Relaxed structures from a DFT study of InP (F-43m) with As on 3.12% of the P sites (6.1×10²⁰ cm⁻³); periodic array of neutral dopants, at the undoped r2SCAN+rVV10 lattice

They can include metastable forms, forms that only their symmetry keeps from distorting, and reference structures, such as a clean host or a free molecule. Many lattices were held, and may come from another functional.

A doped cell (1 As, 32 In and 31 P atoms), relaxed in r2SCAN on the undoped crystal's lattice:
64
Lattice="11.7714 0 0 0 11.7714 0 0 0 11.7714" pbc="T T T"
In 0.003 -0.001 0
In 5.895 0.004 0.004
In 2.945 2.946 0.001
In 8.825 2.948 0.004
In 0.001 5.892 0.004
In 2.948 8.826 0.006
P 1.473 1.473 1.469
P 7.361 1.474 1.472
P 4.418 4.419 1.47
P 10.301 4.417 1.471
P 1.475 7.359 1.469
P 7.36 7.36 1.47
P 4.42 10.303 1.471
P 10.301 10.3 1.47
In 2.945 0.003 2.939
In 8.827 0 2.937
In 0.003 2.944 2.94
In 5.893 2.947 2.936
In 2.946 5.893 2.937
In 8.83 5.888 2.942
In 0.002 8.825 2.935
In 5.889 8.83 2.943
P 4.427 1.473 4.401
P 10.292 1.475 4.403
P 1.472 4.427 4.402
P 7.361 4.416 4.413
P 4.418 7.358 4.413
P 10.303 7.359 4.411
P 1.477 10.29 4.401
P 7.359 10.303 4.412
In 5.887 0.002 5.884
In 8.828 2.943 5.887
In 2.979 2.979 5.85
In 0.004 5.89 5.885
In 5.895 5.892 5.884
In 2.946 8.828 5.884
In 8.826 8.825 5.881
In 11.739 11.737 5.85
As 1.472 1.475 7.355
P 7.358 1.472 7.357
P 4.427 4.428 7.358
P 10.292 4.427 7.353
P 1.474 7.36 7.357
P 7.361 7.36 7.355
P 4.427 10.291 7.355
P 10.29 10.29 7.358
In 8.83 0.003 8.827
In 5.889 2.946 8.827
In 2.945 5.889 8.828
In 8.827 5.893 8.828
In 0.001 8.83 8.829
In 5.894 8.825 8.828
In 11.738 2.979 8.862
In 2.979 11.741 8.861
P 4.427 1.476 10.31
P 10.291 1.471 10.312
P 1.475 4.427 10.31
P 7.36 4.418 10.298
P 4.417 7.36 10.299
P 10.302 7.359 10.301
P 1.474 10.29 10.309
P 7.359 10.303 10.299
In 5.888 5.889 11.77
In 8.829 8.831 11.769
